Experiment gives CsH2PO4 (P21/m) a formation enthalpy of -374 kcal/mol (298 K). We ran r2SCAN0 on paraelectric cesium dihydrogen phosphate and found that its energy of formation is -2.0 eV per atom.
We ran PBE+U on MnGeO3 (space group Pbca) and found that its energy of formation is -2.0 eV per atom.
In the lab, CuAl2O4 (Fd-3m) shows a formation enthalpy of -1824 kJ/mol (powder, DSC of the reaction with CO). We ran vdW-DF2 on copper aluminate spinel and found that its energy of formation is -2.6 eV per atom.
When Pb₄B₂O₁₀S (space group P2₁/c) is calculated with PBE0, the energy of formation is -1.7 eV per atom.
In experiments on La2O3 (P-3m1), the formation enthalpy is -428.6 kcal/mol (hexagonal, 298 K). We ran r2SCAN+rVV10 on hexagonal La2O3 (space group P-3m1) and found that its energy of formation is -3.7 eV per atom.
When InSb2S4Cl (space group C2/m) is calculated with rev-vdW-DF2, the energy of formation is -0.5 eV per atom.
As measured, Mn2O3 (Pbca) has a formation enthalpy of -958 kJ/mol (orthorhombic). When orthorhombic bixbyite manganese sesquioxide is calculated with B3LYP, the energy of formation is -2.1 eV per atom.
When MAX-phase V₂GeC is calculated with r²SCAN, the energy of formation is -0.5 eV per atom.
We ran BEEF-vdW on marcasite-type ruthenium diphosphide and found that its energy of formation is -0.6 eV per atom.
We ran PBE+D3 on Eu2ZnGe2OS6 (space group P-421m) and found that its energy of formation is -1.3 eV per atom.
Experimentally, Cr3Ga (Pm-3n) has a formation enthalpy of -47.2 kJ/mol (powder, 298 K, direct synthesis calorimetry). We ran MACE-MPA-0 (a learned potential that was trained on PBE), at its own relaxed structure and not DFT's on A15 Cr3Ga (space group Pm-3n) and found that its energy of formation is 0.0 eV per atom.
We ran RPBE on Na₂Zn₃Se₄O₁₂ (space group C2/c) and found that its energy of formation is -1.1 eV per atom.